Experimentally, unstrained BiFeO3 (R3c) has a volume of 12.36 Å³/atom (296 K, diffraction).
Q: What does r²SCAN give for alpha-BiFeO3 (ε_[0001] = -0.5%, uniaxial)?
A: The volume is 12.4 Å³ per atom.

Task: estimate the PET-MAD-S 1.6 (machine-learned potential) result for MoWS6 (C2/m).
Answer: volume 19.0 Å³ per atom

Task: estimate the SevenNet-0 (machine-learned potential) result for Sr3ZnN (Pm-3m).
Answer: volume 29.9 Å³ per atom

Task: estimate the r2SCAN+rVV10 result for NiCo2Pt (P4/mmm).
Answer: volume 11.9 Å³ per atom

Q: What does r²SCAN give for cubic CsK2Sb (-2% isotropic strain within the (001) plane)?
A: The volume is 39.5 Å³ per atom.

Task: estimate the DFT-LDA result for SnSi4Ge2C (Pm) (+1% isotropic strain within the (001) plane).
Answer: volume 19.0 Å³ per atom

Task: estimate the r²SCAN result for ZrGe (P21/m).
Answer: volume 18.8 Å³ per atom

Task: estimate the SevenNet-0 (machine-learned potential) result for ScRhIr2 (P4/mmm).
Answer: volume 15.3 Å³ per atom

When WSe2 (P63/mmc) is measured, the volume is 20.15 Å³/atom (diffraction).
Task: estimate the r2SCAN+D3(BJ) result for WSe2 (P63mc).
Answer: volume 20.7 Å³ per atom

Task: estimate the r2SCAN+SOC result for VNbCSn (P-3m1).
Answer: volume 14.7 Å³ per atom

Q: What does DFT-LDA give for Ti6PdAs2 (P-62m)?
A: The volume is 15.4 Å³ per atom.

Task: estimate the r2SCAN+SOC result for Pd2AgSn2 (P-3m1).
Answer: volume 19.6 Å³ per atom

Experiment gives MgAu2F8 (P21/c) a volume of 14.02 Å³/atom (diffraction).
Q: What does r2SCAN+D3(BJ) give for MgAu2F8 (C2/m)?
A: The volume is 13.6 Å³ per atom.

Task: estimate the MACE-MPA-0 (machine-learned potential) result for NiSiO3 (R-3) (ε_[0001] = -2.25%, uniaxial).
Answer: volume 9.0 Å³ per atom

As measured, unstrained AgCl (Fm-3m) has a volume of 21.33 Å³/atom (diffraction).
Q: What does GFN1-xTB (tight binding) give for B1 AgCl (ε_[111] = +0.8%, uniaxial)?
A: The volume is 21.7 Å³ per atom.

Q: What does HSE give for Mn4Ru2Al3Ga3 (I4/mmm) (remark: doubtful: it relaxed to a cell whose proportions differ from the given one's by over 8%)?
A: The volume is 14.6 Å³ per atom.

Task: estimate the SOGGA result for NbPd2 (Fmmm).
Answer: volume 15.4 Å³ per atom

Q: What does WC give for AuAgBr6 (R-3) (remark: doubtful: it relaxed to a cell whose proportions differ from the given one's by over 8%)?
A: The volume is 25.6 Å³ per atom.

Q: What does GGA-PBEsol give for BaSb2As2O11 (R-3m)?
A: The volume is 15.5 Å³ per atom.

Task: estimate the SevenNet-l3i5 (machine-learned potential) result for AuPAs (P3m1).
Answer: volume 18.8 Å³ per atom

When TaN (P6/mmm) is measured, the volume is 11.28 Å³/atom (diffraction).
Q: What does GGA-PBEsol give for TaN (Cmcm)?
A: The volume is 10.6 Å³ per atom.

Task: estimate the r2SCAN+SOC result for LaYCd2 (Fm-3m).
Answer: volume 28.4 Å³ per atom

Q: What does r²SCAN give for MgPb3Sn2Te6 (C2/m) (at 4 GPa)?
A: The volume is 30.2 Å³ per atom.

Task: estimate the OFR2 result for Ti3Nb (Amm2).
Answer: volume 17.1 Å³ per atom